Mg2Zn2SiGeS8 in C2/m, No. 12, neutral V_S center (next to 1 Mg, 1 Si and 2 Zn), 28-atom simulation cell, with respect to the elemental phases; DFT-r2SCAN; formation energy 1.60 eV
Mo2STe3 in P3m1, neutral Te interstitial, 24-atom cell; rev-vdW-DF2; largest shift of a host atom 1.174 Å
Hf2TiSe6 in C2/m; r²SCAN+D3(BJ); lattice constant a 13.85 Å; lattice constant b 3.685 Å; lattice constant c 8.857 Å; density 6.735 g/cm³; mean distance to the nearest neighbour 2.605 Å; β of the conventional cell 106.6 °
GeBi2Te4 in R3m, No. 160; rVV10; lattice constant a 4.422 Å; lattice constant c 42.31 Å; density 6.959 g/cm³; mean distance to the nearest neighbour 3.076 Å; mean spacing of the layers 14.11 Å; vs expt.: GeBi2Te4 (hexagonal, R-3m): density 7.54 g/cm³ (experimental density)
Bi2Sb2SeS3Te2 in Pm, sheet, 1 layer; HSE06@PBE; theoretical smallest direct gap 1.791 eV
MgAl2, thin film exposing the (0001) face, ≈7-Å-thick layer, film plane {111} in the underlying cubic frame; rSCAN (remark: doubtful); density of states within about 0.2 eV of the Fermi level 0.572 states/eV per atom
Co2ZrSi2 in I4/mmm, No. 139; DFT-PBEsol; volume 13.2 Å³/atom
Al4As3P in P-43m, No. 215, Zn_Al center, 1-in-16 replacement; DFT-PBE; theoretical widest gap near the Fermi level 1.318 eV; theoretical gap between filled and empty levels 0.000 eV
CoRuSi4 in P4/mmm, No. 123; DFT-PBEsol; volume 13.6 Å³/atom
Sr3In6PbAs5 in P-62m, middle pair; HSEsol; theoretical gap between filled and empty levels 0.000 eV
Si2CN4 in Aea2, (100) surface, 11.1 Å film; DFT-PBE; ionization energy 6.57 eV
RbYOS in Pmm2, P substituting for S, 1 in 8; DFT-PBEsol; net spin moment of the cell 0.999 μB; largest spin moment on one atom 0.296 μB
CoSi2 in P-3m1, No. 164; PET-MAD-S 1.6 (machine-learned potential); volume 11.8 Å³/atom; vs expt.: CoSi2 (Fm-3m): volume 12.87 Å³/atom (diffraction)
CsSnI3 in Pnma; revPBE (remark: doubtful: it includes the strain energy of another functional's geometry); formation energy -1.01 eV/atom
WMoSi4(100) surface in C2/m, No. 12, 4.0 Å thin film; DFT-PBE (remark: doubtful: it includes the strain energy of another functional's geometry); surface energy 2.33 J/m2
In6Se5S in Cm, sheet, 2 layers; r²SCAN+D3(BJ); mean distance to the nearest neighbour 2.614 Å; height between the outermost atoms 13.79 Å; mean spacing of the layers 8.422 Å